DFT results

We ran MACE-MPA-0 (machine-learned potential) on In1 Mg1 N1 O1 in #26 and found that its volume is 14.5 Å³/atom.

Experiment gives Ga2 Sc1 (Imma) a volume of 18.06 Å³/atom (diffraction). When Ga2 Sc1 in #191 is calculated with PBEsol, the volume is 17.1 Å³/atom.

When Br2 Cl2 Cs2 Ge1 in #139 is calculated with LDA, the volume is 32.3 Å³/atom.

When Al3 Cu4 Mo1 in #123 is calculated with PBEsol, the volume is 13.0 Å³/atom.

We ran PET-MAD-S 1.6 (machine-learned potential) on Lu1 S1 Te3 Tl2 Y1 in #6 and found that its volume is 32.4 Å³/atom.

We ran r2SCAN+D3(BJ) on Br2 Cl1 Rh1 in #12 and found that its volume is 24.9 Å³/atom.

When Cd1 F6 Sr1 Zn1 in #149 (under biaxial strain of +2% in the (0001) plane) is calculated with PBEsol, the volume is 15.4 Å³/atom.

We ran LDA on NiCu2Sn4 in C2/m and found that its volume is 18.1 Å³/atom.

When Al2 Ga3 N4 P1 in #8 (under biaxial strain of -2% in the (010) plane) is calculated with PET-OMat-S (machine-learned potential), the volume is 12.4 Å³/atom.

We ran r²SCAN on Al5 N4 P1 in #44 and found that its volume is 12.0 Å³/atom.

We ran rev-vdW-DF2 on Hf2 S1 Se2 Te1 in #156 and found that its volume is 25.7 Å³/atom.

We ran r2SCAN+SOC on As3 Sn1 in #25 and found that its volume is 23.3 Å³/atom.

When unstrained Sb2Te3 (R-3m) is measured, the volume is 31.97 Å³/atom (302 K, diffraction). When rhombohedral antimony telluride in #166 (uniaxial [1-100] strain of -0.8%) is calculated with MACE-MPA-0+D3(BJ) (machine-learned potential), the volume is 31.5 Å³/atom.

When Cs2 I4 Mg1 in #139 is calculated with PET-MAD-S 1.6 (machine-learned potential), the volume is 46.7 Å³/atom.

When Y3SnC in Pm-3m is calculated with HISS, the volume is 23.2 Å³/atom.

We ran HSE06 on Al2 As1 Ga2 N2 Sb1 in #25 and found that its volume is 18.3 Å³/atom.